{"formula": "orthorhombic AsBr5CsRb", "sg": "Imm2, orthorhombic", "xc": "BLYP", "calculated band-gap energy [eV]": 2.67}
{"formula": "tetragonal PtRh2Zn", "sg": "I4/mmm, tetragonal", "xc": "DFT-HSE06", "calculated band-gap energy [eV]": 0.00}
{"formula": "hexagonal LaSc2Si6", "sg": "P6/mmm, hexagonal", "xc": "DFT-PBEsol", "calculated band-gap energy [eV]": 0.00}
{"formula": "Sr2GaNbO6", "sg": "I4/m", "xc": "DFT-PBEsol", "calculated band-gap energy [eV]": 3.53, "expt.": "band gap = 3.8 eV (powder, diffuse reflectance)"}